At the SevenNet-0 (machine-learned potential) level, TiSnSi2O8 [No. 115] shows a mean atomic volume of 21.9 Å³ per atom.
According to PBE+D3(BJ), Mg4SnSiO8 [F-43m] (remark: doubtful: it includes the strain energy of another functional's geometry) has a ΔHf of -2.46 eV atom⁻¹.
At the optB86b-vdW level, Cd2SeTe [P-6m2] (at 6 GPa) shows a mean atomic volume of 23.7 Å³ per atom.
At the rev-vdW-DF2 level, the Li-Ag-Pb compound Li2AgPb [No. 216] (remark: without LO-TO splitting) shows a highest Γ-point phonon frequency of 296 cm-1.
At the SCAN level, the Mg-Li-Sn compound MgLiSn [No. 216] (+3% uniaxial strain along [111]) shows a mean atomic volume of 21.9 Å³ per atom.
According to SevenNet-l3i5 (machine-learned potential), D019 Ti3In has a mean atomic volume of 18.2 Å³ per atom.
According to PBE+U, sodium calcium vanadium oxide (Na2Ca2V3O10) [No. 139] has a ΔHf of -2.62 eV atom⁻¹.
At the DFT-r2SCAN level, Hf2NbTi2C5 [Imm2] (-1% biaxial strain in the (001) plane) shows a mean atomic volume of 11.1 Å³ per atom.
According to revTPSS, InGaAs2 [P3m1] has a calculated Eg of 0.00 eV. In the lab, Ga0.5In0.5As (alloy) shows a band gap of 0.8 eV (polycrystal, 100 K, direct, n = 5e16 to 2.5e18 cm-3, photoconductivity).
At the HSE06@PBE level, a freestanding sheet of GeTe (+1% biaxial strain in its plane) shows an electron affinity (EA) of 3.26 eV.
At the DFT-PBE level, tantalum niobium iron carbide (Ta3NbFe2C) [No. 227] shows a cell length a of 11.71 Å.
According to SevenNet-0+D3(BJ) (machine-learned potential), orthorhombic Ca2Si [Pnma] (remark: without LO-TO splitting) has a highest Γ-point phonon frequency of 251 cm-1.
At the DFT-r2SCAN level, Ca2SrP2O8 [No. 166] (+2.4% uniaxial strain along [0001]) shows a calculated Eg of 6.06 eV.
According to DFT-PBEsol, PbNbO3 [Pm-3m] has a lowest zone-center optical phonon frequency (negative if imaginary) of 34.74 cm-1.
According to DFT-PBE, scandium indium nitride (Sc4In3N7) [No. 12] (+1% uniaxial strain along [010]) has a longest N–neighbour distance in the first coordination sphere of 2.355 Å and a mean transverse strain ε_trans of -0.280 %.
According to DFT-PBEsol, MgV2O6 [C2/m] (-1.6% uniaxial strain along [100]) has a mean atomic volume of 13.0 Å³ per atom. When unstrained MgV2O6 (C2/m) is measured, the volume is 11.28 Å³/atom (diffraction).